Simulation summary

intermetallic Cu₃Co (Immm) was studied in PBEsol, where its DOS near E_F (about ±0.2 eV) equals 0.949 states/eV per atom, its average Fermi velocity equals 2.622 10⁵ m/s, its spin polarization near the Fermi level equals -61.93 % and its max. atomic spin moment m_s equals 1.349 μB. iron monosulfide (P6₃/mmc) was studied in LDA (remark: doubtful), where its average Fermi velocity equals 2.572 10⁵ m/s. Within LDA, Ti₃GaC (titanium gallium carbide) (Pm3̄m) (-3% (001) biaxial strain) is found to have a DOS near E_F (about ±0.2 eV) of 0.660 states/eV per atom. cubic CaVO₃ was studied in r2SCAN, where its average volume per atom equals 11 Å³/atom. gallium sesquitelluride (I4₁md) (at the lattice parameters of Al₂Te₃) was studied in r2SCAN, where its hole conductivity effective mass (directional harmonic mean) equals 0.350 m₀. In experiments on unstrained Ga2Te3 (α, cubic, F-43m), the hole mass is 0.23 m_e. intermetallic Rh₅PtNi₄ (P3m1) ([0001] axis strained by -3.6%, remaining dimensions unchanged) was studied in SevenNet-0 (machine-learned potential), where its elastic strain energy equals 18.51 meV atom⁻¹ and its uniaxial stress (+ tensile, − compressive) equals -12.77 GPa. MgMnO₃ (magnesium manganese oxide) (Cmcm) (at the lattice parameters of MgVO₃) was studied in HSE06, where its magnetization M equals 0.6 μB per atom. ZrPtS₄ (zirconium platinum sulfide) (P2/m) (under uniaxial strain of -0.5% in the [001] direction) was studied in rVV10, where its average volume per atom equals 21 Å³/atom. C₆H₆Se₆ (P2₁/c) (at the lattice parameters of C₆H₆S₆) was studied in r²SCANh, where its calculated band gap equals 2.5 eV. Within r2SCAN, AgCuHgGeSe4 (Aem2) is found to have a ρ_calc of 6.294 g/cm3, an avg. NN distance r_NN of 2.439 Å, a unit-cell edge length a of 8.314 Å, a lattice constant b of 8.415 Å and a lattice constant c of 11.47 Å. TiTaNiGa5 (P4/mmm) (on the lattice of TiTaNiAl5) was studied in PBEsol+DMFT, where its largest long-lived d-shell local moment in the paramagnetic state equals 0.301 μB, its maximum short-time (τ = 0) d-shell moment equals 1.663 μB and its m*/m_band equals 1.431. Within HSE06, ScCuS₂ (scandium copper sulfide) (R3̄m) is found to have a calculated band gap of 2.4 eV. As measured, ScCuS2 (P3m1) has a band gap of 2.05 eV (powder, diffuse reflection spectroscopy). Cu₃AsTe₄ (Pmn2₁) (under biaxial strain of +1.5% in the (001) plane, other dimensions fixed) was studied in HSE06, where its calculated band gap equals 0.0 eV. intermetallic Mn₂PtAl₃ (Pmmm) (spin spiral, turn angle 90°) was studied in PBEsol, where its unit-cell edge length a equals 3.233 Å, its lattice constant b equals 2.823 Å, its lattice constant c equals 8.535 Å, its ρ_calc equals 8.228 g/cm3 and its avg. NN distance r_NN equals 2.557 Å. Within PBEsol, Ba3HfMn2O9 (P-3m1) (+3% shear strain between [0001] and [11-20]) is found to have a max. atomic spin moment m_s of 2.542 μB, an elastic strain energy of 3.778 meV atom⁻¹ and a shear stress of 3.268 GPa. Within r2SCAN, Zr2Nb2AlGa (I4mm) is found to have an average volume per atom of 19 Å³/atom. Within r2SCAN, intermetallic Hf₃Zr₃PtLi (R3) is found to have an E_form of -0.1 eV atom⁻¹. TlSe-type In₀.₅Ga₀.₅Se (I4/mcm) ([110] axis strained by +2.4%, remaining dimensions unchanged) was studied in LDA, where its elastic strain energy equals 2.191 meV atom⁻¹ and its uniaxial stress (+ tensile, − compressive) equals 1.175 GPa. Within HSE06+D3(BJ), PtTa₂Te₆ (platinum tantalum telluride) (C2/m) (at the lattice parameters of PtV₂Te₆) is found to have a DOS near E_F (about ±0.2 eV) of 0.330 states/eV per atom. NbRh4Al (F-43m) (on the lattice of NbCo4Al) was studied in PET-OMat-S (machine-learned potential), where its longitudinal sound velocity v_l (polycrystalline) equals 8.408 km s⁻¹, its transverse sound velocity v_t of the polycrystalline aggregate equals 3.908 km s⁻¹ and its Debye characteristic temperature from elastic data equals 569.5 K. Sn2GeSi5 (Imm2) was studied in HSE06, where its calculated band gap equals 0.5 eV. Within rVV10, InBi4Se7 (P-3m1) (+2% biaxial strain in the (0001) plane) is found to have an elastic strain energy of 4.255 meV atom⁻¹ and an average in-plane stress (tensile positive) of 1.228 GPa. intermetallic CaLa₂Zn₆ (P6/mmm) was studied in HSE06, where its calculated band gap equals 0.0 eV. Within MACE-MPA-0 (machine-learned potential), BaBi₂HfO₆ (barium bismuth hafnium oxide) (R3) (remark: doubtful: the cell is unstable against strain in DFT) is found to have an elastic tensor component C11 of 130.1 GPa, an elastic tensor component C12 of 135.1 GPa, an elastic tensor component C13 of 76.26 GPa, an elastic tensor component C33 of 109.5 GPa and an elastic tensor component C44 of 23.90 GPa.